Task: estimate the r²SCAN+U result for YNiMn2O6 (Pc, #7).
Answer: volume 10.3 Å³/atom

Q: What does r²SCAN+rVV10 give for CsPd2P2 (Pnma) (no spin)?
A: The computed band gap is 0.00 eV.

Q: What does G0W0 from HSE06 give for K3SeS2 (P31m, #157) (start: HSE06)?
A: The least direct gap by G0W0 from HSE06 is 4.22 eV and the excess of the least direct gap over the band gap by G0W0 from HSE06 is 0.47 eV.

Task: estimate the r²SCAN result for NaNbS2 (P63/mmc).
Answer: volume 17.9 Å³/atom
In experiments on it, the volume is 17.81 Å³/atom (diffraction).

Task: estimate the r²SCAN+rVV10 result for MgHg3Se4 (R3m, #160).
Answer: volume 28.2 Å³/atom

Q: What does DFT (HSE06) give for CrF2 (Immm) (start: HSE06)?
A: The band gap of the HSE06 run from which G0W0 starts is 4.30 eV.

Q: What does HSE06 give for CoMnPN3 (Cc, #9)?
A: The computed band gap is 3.03 eV.

Q: What does PBE give for Mn5Fe3As4 (P-42m, #111)?
A: The largest atomic moment is 3.17 μB, the magnetisation is 0.00 T, the size of the spin polarisation at Fermi level is 0.0 % and the lead of parallel spins over the best other order is -71 meV per magnetic atom.

Q: What does r²SCAN+rVV10 give for PdCl2 (P21/c)?
A: The computed band gap is 0.98 eV.

Q: What does r²SCAN give for Pb3O4 (P42/mbc)?
A: The density is 8.67 g/cm³, the energy above competing phases is -26 meV/atom and the cohesive energy is 4.00 eV/atom.
In the lab, it shows a density of 9.1 g/cm³ (minium, given as specific gravity) and a cohesive energy of 3.3927 eV per atom (tetragonal, 0 K).

Task: estimate the r²SCAN result for TaCo2Os (P4/mmm).
Answer: largest atomic moment 1.43 μB, magnetisation 0.00 T, size of the spin polarisation at Fermi level 0.0 % and lead of parallel spins over the best other order -93 meV per magnetic atom

Task: estimate the r²SCAN+rVV10 result for Ag2ReCl6 (silver hexachlororhenate) (R-3, #148).
Answer: volume 22.5 Å³/atom
Experimentally, Ag2ReCl6 (R-3) has a volume of 23.19 Å³/atom (293 K, diffraction).

Q: What does r²SCAN+rVV10 give for RuV2Cl6 (R-3, #148)?
A: The volume is 20.6 Å³/atom.

Task: estimate the PBEsol result for EuTiNb2N4 (P-3m1).
Answer: rise of pressure for each kelvin at fixed volume and 300 K by PBEsol 5.00 MPa/K

Q: What does r²SCAN give for CeIrB (P212121, #19)?
A: The density is 11.36 g/cm³, the energy above competing phases is 74 meV/atom, the cohesive energy is 6.49 eV/atom and the states at Fermi level is 1.10 per eV per atom.

Q: What does r²SCANh give for alpha-sodium aluminate (R-3m, #166)?
A: The volume is 9.3 Å³/atom.

Q: What does r²SCAN+rVV10 give for SeAtI (Cm, #8)?
A: The volume is 37.1 Å³/atom.

Q: What does r²SCAN give for Ta10Mo2Ni3 (Cmmm, #65)?
A: The formation energy is -0.07 eV/atom.

Task: estimate the PBE result for PbI2 (C2).
Answer: magnetic moment 0.00 μB/atom

Q: What does r²SCAN give for BaMnO2 (I-42d, #122)?
A: The formation energy is -2.31 eV/atom.

Task: estimate the r²SCAN+U result for LiMnVO4 (I212121, #24).
Answer: magnetic moment 0.00 μB/atom

Q: What does r²SCAN give for U2Ru3Pt3 (R-3m, #166)?
A: The magnetic moment is 0.11 μB/atom.

Task: estimate the r²SCAN+rVV10 result for CsTaO2F2 (P-62m, #189).
Answer: computed band gap 3.77 eV

Task: estimate the r²SCAN0 result for Cs2ThCl6 (P-3m1, #164).
Answer: computed least direct gap 7.52 eV and density 3.83 g/cm³

Q: What does r²SCAN give for SrGeN2 (I-42d, #122)?
A: The volume is 14.3 Å³/atom.

Task: estimate the a learned potential, on a structure that the potential relaxed and DFT didn't result for Na2GeO3 (sodium germanate) (C2/m, #12).
Answer: volume by a learned potential, on a structure that it relaxed and DFT didn't 10.27 Å³ per atom, formation energy by a learned potential, on a structure that it relaxed and DFT didn't -1.996 eV per atom and energy above rivals by a learned potential, on a structure that it relaxed and DFT didn't 80 meV per atom
In experiments on Na2GeO3 (Cmc21), the volume is 13.83 Å³/atom (diffraction).

Task: estimate the r²SCAN result for Be2FeO3 (Cm, #8).
Answer: largest atomic moment 3.38 μB, magnetisation 0.00 T and lead of parallel spins over the best other order -19 meV per magnetic atom

Q: What does r²SCAN+rVV10 give for CuAlS2 (copper aluminum disulfide) (P3m1, #156)?
A: The formation energy is -0.85 eV/atom.

Q: What does r²SCAN give for TiCo2Ni (P4/mmm)?
A: The magnetic moment is 0.45 μB/atom.

Task: estimate the r²SCAN result for HoNi2Si2 (I4/mmm, #139).
Answer: formation energy -0.88 eV/atom

Q: What does r²SCAN give for Zr3Ni3Bi4 (I-43d)?
A: The formation energy is -0.38 eV/atom.

Q: What does r²SCAN+rVV10 give for LiClO4 (lithium perchlorate) (Pmn21, #31)?
A: The formation energy is -0.69 eV/atom.
Experiment gives LiClO4 (Pnma) a formation enthalpy of -381 kJ/mol (298.15 K, evaluated thermochemical table).